ZnO, sheet, on the lattice of NiO
functional: DFT-LDA
DOS near E_F (about ±0.4 eV): 0.163 states/eV per atom

PdSe [P4₂/m]
functional: CHGNet 0.3.0 (machine-learned potential)
V/N: 20.6 Å³/atom
measured: PdSe (P42/mbc): volume 19.50 Å³/atom (153 K, diffraction)

LuSi2TaO8 [I-4]
functional: MACE-MPA-0+D3(BJ) (machine-learned potential)
V/N: 9.8 Å³/atom

Ge3Si5 [Pm]
functional: DFT (PBE)
a: 6.789 angstrom
b-axis length: 3.920 angstrom
c: 12.95 angstrom
ρ_calc: 3.454 g/cm3
average nearest-neighbor distance ⟨d_NN⟩: 2.393 angstrom
β angle of the conventional unit cell: 90.00 °

CoRu [P2/m]
functional: DFT (PBEsol)
average Ru-site bond length (12 nearest neighbors): 2.555 angstrom

ordered CsO₃Br₀.₅Cl₀.₅ [Cm]
functional: DFT (PBE)
m_h* (harmonic average over directions): 2.748 m₀

Cd3Sb2 [Pn-3m]
functional: PET-OMat-S (machine-learned potential)
remark: without LO-TO splitting
highest phonon wavenumber at q = 0 (without LO–TO splitting): 122 cm⁻¹

CuAlCr₂Se₆ [R3]
functional: DFT (PBEsol)
magnetic moment: 0.47 μB/atom

HfGeSi₂O₈ [P3]
functional: r2SCAN meta-GGA
ρ_calc: 3.237 g/cm3
average nearest-neighbor distance ⟨d_NN⟩: 1.650 angstrom
a: 5.280 angstrom
c: 9.247 angstrom
average Hf-site bond length (4 nearest neighbors): 1.927 angstrom

SrCaTiMnO₆ [Pmmm]
functional: DFT (PBEsol)
max. atomic spin moment m_s: 2.292 μ_B

ordered Zr₀.₅Ti₀.₅TaSi [Amm2], at 6 GPa
functional: DFT (PBE)
DOS near E_F (about ±0.2 eV): 0.825 states/eV per atom

NbNiAl₂ [I4̄m2]
functional: DFT (PBEsol)
V/N: 14.4 Å³/atom